Simulation summary

| Formula | Space group | System | Theory | Remark | Result | experiment |
|---|---|---|---|---|---|---|
| Li3MgAl4 | P-4m2, tetragonal | substitutional Ag impurity at the Li site (14-fold site), 1/12 substitution | PBEsol | doubtful: the cells may differ in a second way, such as a distortion that only some of them made, so their differences needn't come from the stated change | average nearest-neighbor distance at the 14-coordinate dopant site 2.971 Å | - |
| Ni5Ge | Cmmm | (010) surface, 20.7 Å film | HSE06 | doubtful: the cells may be in different spin or electronic states, so their differences needn't come from the stated change | work function 4.42 eV | - |
| Ba5Ta3NbO15 | P3m1 | - | MACE-MPA-0 (machine-learned potential) | - | polycrystalline shear modulus in the Voigt-Reuss-Hill approximation 55.05 GPa; polycrystalline Young's modulus (Hill) 142.2 GPa; maximum zone-centre phonon frequency ω_max of the modelled cell 818.0 1/cm; mixing enthalpy with respect to P-3m1 Ba5Ta4O15 and P-3m1 Ba5Nb4O15 -4.057 meV/atom; isotropic Poisson ratio (VRH) 0.291; longitudinal wave speed c_L in a polycrystal 5.092 km s⁻¹ | - |
| Cr5B2Ge | I4/mcm | neutral Cr vacancy (3-fold site), 32-atom cell | r²SCAN | - | DOS near E_F (about ±0.4 eV) 0.845 states/eV per atom | - |
| ScHfAg | Pnma, orthorhombic | (001) surface, 18.1-Å-thick slab | PBEsol | - | work function 3.82 eV | - |
| Sc4AsTe2Se2 | C2/m | - | PET-OMAD-S (machine-learned potential) | - | volume 23.6 Å^3/atom | - |
| YPtNi | P-62m, hexagonal | (10-10) surface, 17.6-Å-thick slab | HSE06 | - | work function 3.34 eV | - |
| sulvanite Cu3VS4 | - | - | PBEsol | - | volume 18.7 Å^3/atom | volume = 19.59 Å³/atom (diffraction) |
| TaCu3Zn2 | P4/mmm, tetragonal | neutral Zn vacancy, 24-atom simulation cell | HISS | - | DOS near E_F (about ±0.4 eV) 0.355 states/eV per atom | - |
| Ge6Si5C3 | Cm, monoclinic | substitutional N impurity at the C site (next to 4 Ge), 1/6 substitution | HSE06 | - | substitutional energy 0.05 eV | - |
| CaLa2Zn | P4/mmm, tetragonal | neutral La vacancy, 32-atom simulation cell | PBEsol | - | DOS near E_F (about ±0.4 eV) 1.237 states/eV per atom | - |
| Sn3Ge2 | Cm | - | r²SCAN | - | a 14.59 Å; b 4.399 Å; unit-cell parameter c 10.74 Å | - |
| PbCGe2Si6 | Cm, monoclinic | - | r²SCAN | - | volume 19.6 Å^3/atom | - |
| Nb4ZnSi | P4/mcc, tetragonal | - | r2SCAN+SOC | - | DOS near E_F (about ±0.4 eV) 0.669 states/eV per atom | - |
| Ba2AuCu | Amm2, orthorhombic | (010) surface, 6.8-Å-thick slab | AM05 | - | work function 1.69 eV | - |
| Ta5Ga3 | I4/mcm | (101) surface, 11.3 Å film | r2SCAN+SOC | doubtful: it includes the strain energy of another functional's geometry | E_surf 2.41 J/m^2 | - |
| Co4PdNi | Amm2, orthorhombic | (010) surface, 3.8-Å-thick slab | r²SCAN | - | DOS near E_F (about ±0.2 eV) 0.690 states/eV per atom; spin polarisation of the electronic states near the Fermi level -62.38 %; highest spin moment of any atom 2.194 Bohr magnetons | - |
| WMoIrRh | Pmmm, orthorhombic | substitutional Au impurity at the Rh site, 1/8 substitution | r²SCAN | - | substitutional energy 1.34 eV | - |
| BaCa | P4/nmm | (001) surface, 9.0 Å film | HISS | - | work function 2.21 eV | - |
| BiAsSe | Pnma, orthorhombic | - | HSEsol | - | DOS near E_F (about ±0.4 eV) 0.046 states/eV per atom | - |
| Ba2PN3 | Cmcm | (110) surface, 5.5 Å film | PBEsol | - | E_surf 0.84 J/m^2 | - |
| Ga4Al2P3Sb3 | Pm, monoclinic | - | GAM | - | calculated energy gap between occupied and unoccupied states 0.059 eV | - |
| Y2BiTe | R-3m, rhombohedral | substitutional Se impurity at the Te site, 1/7 substitution | HSE06 | - | substitutional energy -0.63 eV | - |
| SrSn2Ge2 | - | (11-20) film, about 10 Å thick (on the ordered crystal's own axes), with Al for the outermost Sn | r²SCAN | - | work function 3.37 eV | - |